First-principles data

LaYPS [R3m], (11-20) surface, 10.1 Å film by MS-B86bl (remark: doubtful: the run may have ended in a false, metastable or unconverged electronic or spin state) -> work function φ 2.4 eV
CoPt3Ni3 [Imm2] by EAM (force field) -> compression modulus 204 GPa
Mg2Cd3S4Se [Imm2, no. 44], phosphorus substitutional on sulfur (P_S) (site 2 of 4), 1 in 20 by r2SCAN+rVV10 -> net spin magnetisation per cell 1 μ_B, largest local spin magnetic moment μ_spin 0.395 μ_B
BaMgCu2 [P63/mmc], (10-10) surface, 7.8 Å film by r2SCAN+rVV10+SOC -> work function φ 3.0 eV
BaPt2Al2 [P4/nmm], neutral Pt interstitial, 30-atom cell, from the pure elements by optB88-vdW (remark: doubtful: it includes the strain energy of another functional's geometry) -> energy of formation 1.0 eV
spinel Ni2GeO4, zirconium substitutional on nickel (Zr_Ni), 1 in 8 by PBEsol -> net spin magnetisation per cell 12.04 μ_B, largest local spin magnetic moment μ_spin 1.522 μ_B
MnFeCo2Ni4 intermetallic [P4mm, no. 99], neutral vacant iron site (Va_Fe), 32-atom cell, from the pure elements by PBEsol -> energy of formation 2.2 eV
Ga3N2P [P3m1, no. 156] by HSE06 -> DOS near EF (about ±0.4 eV) 0.041 states/eV per atom
VNi2Al3 intermetallic [P4/mmm, no. 123], neutral interstitial nitrogen (N_i), 24-atom cell by vdW-DF2 -> DOS near EF (about ±0.4 eV) 0.531 states/eV per atom
FeCoPt2 intermetallic [I4/mmm, no. 139], (100)-oriented surface, 9.4 Å film by BEEF-vdW (remark: doubtful: it includes the strain energy of another functional's geometry) -> specific surface energy 2.1 J m-2
Mg3Y3PdGa2 intermetallic [P31m, no. 157], lanthanum substitutional on yttrium (La_Y), 1 in 9 by AM05 (remark: doubtful: it includes the strain energy of another functional's geometry) -> ΔE_sub 0.3 eV
scandium nickel phosphide (ScNiP) [Pnma, no. 62], (010)-oriented surface, 5.6 Å film by AM05 (remark: doubtful: it includes the strain energy of another functional's geometry) -> specific surface energy 2.3 J m-2
MgHf2Ni9 intermetallic [P4/mmm, no. 123], tungsten substitutional on hafnium (W_Hf), 1 in 8 by SCAN+rVV10 -> DOS near EF (about ±0.4 eV) 0.465 states/eV per atom, spin polarization near the Fermi level -36.41 %, net spin magnetisation per cell 3.59 μ_B, largest local spin magnetic moment μ_spin 0.484 μ_B
Sr6TiMnSn2O14 [Amm2, no. 38] by r2SCAN+rVV10 (remark: doubtful: it includes the strain energy of another functional's geometry) -> ΔHf -2.9 eV atom⁻¹
Sr2ZnO2I2 [I4/mmm, no. 139] by r2SCAN+D3(BJ) -> calculated smallest direct gap 3.337 eV
Nb3V8Al intermetallic [P3m1, no. 156], neutral aluminum on the niobium site (Al_Nb) (next to 4 Nb and 12 V), 36-atom cell, from the pure elements by PBEsol -> energy of formation 0.3 eV
scandium niobium silicide (ScNbSi) [P4/nmm, no. 129], (100)-oriented surface, 3.8 Å film by HSE06 -> DOS near EF (about ±0.2 eV) 0.684 states/eV per atom
Ru4Co5 [I4/mmm] by PBEsol -> cell volume per atom 12 A^3/atom
MgSc3Ni2 intermetallic [P4/mmm, no. 123], (110)-oriented surface, 6.7 Å film by r2SCAN -> work function φ 3.5 eV
Nb5S4 [I4/m], Cl substituting for S, 1 in 12 by PBEsol -> DOS near EF (about ±0.4 eV) 0.499 states/eV per atom
(100)-oriented In2AlNAs2 surface [I-4m2, no. 119], 7.9 Å film by PBEsol -> specific surface energy 0.7 J m-2
Y3Pd2 [P4/mbm], (100) surface, 15.4 Å film by r2SCAN+D3(BJ) -> DOS near EF (about ±0.2 eV) 0.930 states/eV per atom
Fe3Te4 [R-3], P substituting for Te (3-fold site), 1 in 16 by r2SCAN -> ΔE_sub 0.4 eV
Sn5S8Se2 [P-3m1], neutral S-on-Se antisite, 45-atom cell by RS-DDH -> calculated largest gap near EF 1.624 eV, calculated energy gap between occupied and unoccupied states 1.624 eV [experiment: undoped SnS1.6Se0.4 (alloy, P-3m1): optical gap 1.9 eV (300 K, piezoreflectance)]
(110)-oriented ordered NbW0.5Mo0.5 surface [P4/mmm, no. 123], 9.0 Å film by PBEsol -> specific surface energy 2.9 J m-2
Sr3Mg3Ga8 intermetallic [C2/m, no. 12], neutral vacant strontium site (Va_Sr) (site 1 of 2), 28-atom cell by r2SCAN -> DOS near EF (about ±0.4 eV) 0.297 states/eV per atom
Ti6Rh7Al16 intermetallic [Fm-3m, no. 225], neutral vacant aluminum site (Va_Al) (9-fold site), 29-atom cell by LDA -> DOS near EF (about ±0.4 eV) 0.666 states/eV per atom
potassium lanthanum tantalum oxide (KLa2TaO6) [R3, no. 146] by r2SCAN -> a-axis lattice constant 6.092 angstrom, c 14.43 angstrom
Mg4Sc4CoNi intermetallic [Cmmm, no. 65] by SevenNet-l3i5 (machine-learned potential) -> transverse sound velocity vt of the polycrystalline aggregate 2.458 km s⁻¹, Debye characteristic temperature from elastic data 302.4 K
Ag2Cu3In intermetallic [P3m1, no. 156], neutral vacant copper site (Va_Cu) (site 1 of 6), 48-atom cell by HSE06 -> DOS near EF (about ±0.4 eV) 0.267 states/eV per atom
ScZrIrAg intermetallic [F-43m, no. 216], (110)-oriented surface, 7.0 Å film by PET-MAD-S 1.6 (machine-learned potential) -> specific surface energy 1.4 J m-2
CaMg2Co9 intermetallic [R-3m, no. 166], neutral vacant magnesium site (Va_Mg), 36-atom cell by PBEsol -> average outward displacement of the defect's nearest neighbors -0.016 angstrom, maximum atomic displacement in the host lattice 0.106 angstrom